With hybrid DFT (HSE06), we obtain for PtBP (Cmc21) (spin polarisation off) an average volume per atom of 12.8 A^3/atom. Experiment gives Na2AuSb (Cmcm) a volume of 25.62 Å³/atom (diffraction). With r2SCAN+rVV10, we obtain for Na2AuSb (Cmcm) an average volume per atom of 25.1 A^3/atom. With DFT (r2SCAN), we obtain for Ca3ScGe4 (Pmm2) an average volume per atom of 23.0 A^3/atom. Calculations on Na2PdTeSe (Imm2) with HSE06 with spin-orbit coupling yield a HSE06+SOC band gap of 0.42 eV, a HSE06 spin splitting at the valence band maximum of 154 meV, a CB-edge spin splitting Δ_c from HSE06 of 63 meV, a valence-band-edge valley splitting calculated with HSE06 of 0.000 meV and an E_g^dir − E_g (HSE06+SOC) of 1.11 eV.